{"compound": "B4 magnesium monoxide", "system": "-0.8% uniaxial strain along [11-20]", "method": "MACE-MPA-0 (machine-learned potential)", "atomic volume [Å^3/atom]": 12.1, "measured": "unstrained MgO (Fm-3m): volume = 9.31 Å³/atom (296 K, diffraction)"}